Calculated properties

formula  space group  system  theory  remark  result  experiment
Rh2CuAgAl8  #2  O_i[0] center, supercell of 24 atoms  r²SCAN  -  largest host-atom relaxation distance 0.378 Å  -
Ba2Rh3PdSb4  #115  Va_Sb[0] center (site 3 of 3), 30-site supercell, all Δμ = 0 relative to the elemental phases  r2SCAN+SOC  doubtful: it includes the strain energy of another functional's geometry  E_form 2.47 eV  -
Pd6CuBi  #123  Cu_Pd[0] center (next to 2 Bi, 2 Cu and 8 Pd), supercell of 32 atoms  HSE06  -  average DOS within approximately ±0.4 eV of the Fermi level 0.524 states/eV per atom  -
NiBiTe(100) surface  #31  11.9 Å thin film  HSE06  doubtful: it includes the strain energy of another functional's geometry  surface energy γ 0.58 J/m^2  -
ZrV4W  #216  Va_V[0] center, 24-site supercell, all Δμ = 0 relative to the elemental phases  optB86b-vdW  doubtful: it includes the strain energy of another functional's geometry  E_form 2.57 eV  -
Ti2GeO6(001) surface  #136  17.6 Å thin film  HISS  -  ionisation energy 7.51 eV  -
LaFeO3  #74  S_O center (5-fold site), S doping level: 4.17%  r²SCAN  doubtful: the run may have ended in a false, metastable or unconverged electronic or spin state  average DOS within approximately ±0.4 eV of the Fermi level 0.284 states/eV per atom; near-EF spin polarization -42.79 %; net spin magnetization integrated over the cell 36.56 μB; maximum local spin moment 3.911 μB  -
CsNiBr3(11-20) surface  #194  7.4 Å thin film  PBEsol  -  ionisation energy 5.11 eV  -
1T-ZrTe2  #164  Au_Zr center, 1 of 9 replaced  HSE06  -  average DOS within approximately ±0.4 eV of the Fermi level 0.208 states/eV per atom  -
PtNi2Cu3  #8  -  MACE-MPA-0 (machine-learned potential)  -  Voigt–Reuss–Hill shear modulus 65.39 GPa; aggregate Young's modulus Y (VRH) 173.3 GPa; Poisson's ratio from the Hill-averaged bulk and shear moduli 0.325; isotropic aggregate VP 4.733 km s⁻¹; transverse wave speed cT in a polycrystalline solid 2.408 km s⁻¹; Debye temperature from elastic constants 347.6 K  -
Pt2Pd8Sn  C2/m  -  HSE06  doubtful: it includes the strain energy of another functional's geometry  E_form -0.29 eV atom⁻¹  -
Cd4HgZn3Se8  #156  Sb_Se center (site 4 of 8), 1 of 24 replaced  PBEsol  doubtful: the moment doesn't fit the electron count, so bands are partly filled on this k-mesh  net spin magnetization integrated over the cell 0.513 μB; maximum local spin moment 0.111 μB  -
WIr2In  #123  -  PBEsol  without LO-TO splitting  maximum zone-center phonon frequency (no LO-TO splitting) 204 cm-1  -
CaYPTe  #160  -  r²SCAN  -  Voigt–Reuss–Hill shear modulus 40.78 GPa; aggregate Young's modulus Y (VRH) 99.44 GPa; elastic constant C11 114.5 GPa; elastic constant C12 29.68 GPa; elastic constant C13 35.24 GPa; elastic constant C33 102.5 GPa  -
Ru4IrNi2  P3m1  -  WC  doubtful: it includes the strain energy of another functional's geometry  E_form 0.07 eV atom⁻¹  -
Y4IrAg3(110) surface  #123  7.4 Å thin film  HSE06  -  computed E_gap 0.00 eV  -
LuBiO3  Pnma  -  PBEsol  -  computed minimum vertical band gap 2.803 eV  -
Bi2O2Te  I4/mmm  Pd substituting for Bi, 1 in 10  r²SCAN  -  average DOS within approximately ±0.4 eV of the Fermi level 0.219 states/eV per atom  -
In6NP3As2  #8  N_P[0] center (site 2 of 3), supercell of 36 atoms  HSE06  -  computed energy separation between the highest filled and lowest empty states 0.017 eV  -
La3Ni7Cu2(100) surface  #12  12.3 Å thin film  r2SCAN+rVV10  -  work function φ 3.47 eV  -
Cr3CoTe8  #12  two-dimensional structure, 1 monolayer  r2SCAN+rVV10  -  average nearest-neighbor distance 2.632 Å; vertical height h between the lowest and highest atoms 3.386 Å; lattice parameter a 7.286 Å  -
ZrPd2In(110) surface  #123  7.2 Å thin film  r²SCAN  -  surface energy γ 1.11 J/m^2  -
GeSi3C3Sn(010) surface  #38  13.8 Å thin film  r2SCAN+SOC  -  work function φ 4.93 eV  -
Al5P2Sb3  R3m  (11-20) surface, 8.3 Å film  PET-OMat-S+D3(BJ) (machine-learned potential)  -  surface energy γ 0.73 J/m^2  -
SnWS3Se  #12  -  BEEF-vdW  -  E_form -0.29 eV atom⁻¹  -
RuNi4Al5  #123  -  r²SCAN  -  average DOS within approximately ±0.4 eV of the Fermi level 0.431 states/eV per atom  -
CdZn4SeTe4  #8  Va_Zn[0] center (site 1 of 4), 30-site supercell, all Δμ = 0 relative to the elemental phases  PET-OMat-S (machine-learned potential)  -  E_form 2.24 eV  -
HgZn4SeTe4  Cm  (010) surface, 4.3 Å film  r²SCAN  -  EA 3.27 eV  -
SrCa2YPt  #123  Va_Y[0] center, supercell of 30 atoms  vdW-DF2  -  average DOS within approximately ±0.4 eV of the Fermi level 0.878 states/eV per atom  -
TaWMo5  I4mm  Ti substituting for Mo (site 1 of 5), 1 in 25  r²SCAN  -  substitutional energy 0.12 eV  -
chalcopyrite AgInS2  -  Si_In center, 1 of 8 replaced  r²SCAN  -  substitutional energy 1.31 eV  -
ZrS3  #11  Co_Zr center, 1 of 8 replaced  HSE06  doubtful  computed max. energy gap near EF 0.759 eV  undoped ZrS3 (P21/m): optical gap 2.0 eV (rounded literature value)